Computed values

r²SCAN run on CoTi2Cu2 (space group P-3m1) (remark: doubtful) finished: atomic volume = 13.7 Å^3/atom
HISS run on W₄Ta (space group I4/m, No. 87) finished: atomic volume = 16.1 Å^3/atom
r²SCAN run on NbLi₃S₂Se₂ (space group Cmm2, No. 35) finished: atomic volume = 29.0 Å^3/atom
LAK run on Ta₂ZrSiC₄ (space group P3m1, No. 156) finished: atomic volume = 13.9 Å^3/atom
r2SCAN+D3(BJ) run on Sn2VSe5S (space group Cm) finished: atomic volume = 24.1 Å^3/atom
HSE03 run on Al₄Ga₃Ba₂Ge (space group P4̄m2, No. 115), +4.5% biaxial strain in the (001) plane finished: atomic volume = 24.3 Å^3/atom
HSE06 run on CoRuZrHf (space group F4̄3m, No. 216) finished: atomic volume = 16.9 Å^3/atom
r2SCAN+D3(BJ) run on nitrogen dioxide (space group P1̄, No. 2) finished: atomic volume = 12.9 Å^3/atom; vs experimental value: NO2 (P21/c): volume 13.54 Å³/atom (228 K, diffraction)
PET-OMat-S (machine-learned potential) run on CaRuC (space group P4/nmm), at 3 GPa finished: atomic volume = 17.9 Å^3/atom
optPBE-vdW run on Al₄InN₂P₃ (space group R3m, No. 160) finished: atomic volume = 17.7 Å^3/atom
GGA-PBEsol run on HgIrF6 (space group R-3) finished: atomic volume = 14.4 Å^3/atom
r²SCAN run on A15 niobium finished: atomic volume = 18.5 Å^3/atom; vs experimental value: Nb (Im-3m): volume 18.07 Å³/atom (diffraction)
HSE06 run on PbNb₅ (space group Cmmm, No. 65), +1% biaxial strain in the (010) plane finished: atomic volume = 18.8 Å^3/atom
r²SCAN run on Cu2PbSnSeTe3 (space group Ama2) finished: atomic volume = 30.9 Å^3/atom
PET-OMat-S (machine-learned potential) run on silicon carbide (space group P2₁/m, No. 11), at 2.5 GPa finished: atomic volume = 10.5 Å^3/atom; vs experimental value: SiC (R3m) at ambient pressure: volume 10.33 Å³/atom (diffraction)
r²SCAN run on Zn₄BeMgSe₆ (space group P3m1, No. 156) finished: atomic volume = 22.4 Å^3/atom
r²SCAN run on Pb₄SSe₃ (space group Cmmm, No. 65) finished: atomic volume = 28.8 Å^3/atom
PET-MAD-S 1.6 (machine-learned potential) run on Ga₂CdZn₃N₂O₄ (space group P1, No. 1), +1.5% uniaxial strain along [100] finished: atomic volume = 12.4 Å^3/atom
PET-OMat-S (machine-learned potential) run on Pt₅Cr (space group Pm, No. 6), +2.4% uniaxial strain along [010] finished: atomic volume = 15.4 Å^3/atom
r²SCAN run on Cu₄Au (space group I4/mmm, No. 139) finished: atomic volume = 12.7 Å^3/atom
r²SCAN run on PbHg4S3Te2 (space group I4/mmm) finished: atomic volume = 25.3 Å^3/atom
r²SCAN run on Rh₆NdGe₄ (space group P6̄m2, No. 187) finished: atomic volume = 15.6 Å^3/atom
r²SCAN run on Ba3CaIr2O8 (space group P-3m1) finished: atomic volume = 16.6 Å^3/atom
r²SCAN run on HgLiRbKF₆ (space group I4̄m2, No. 119) finished: atomic volume = 14.8 Å^3/atom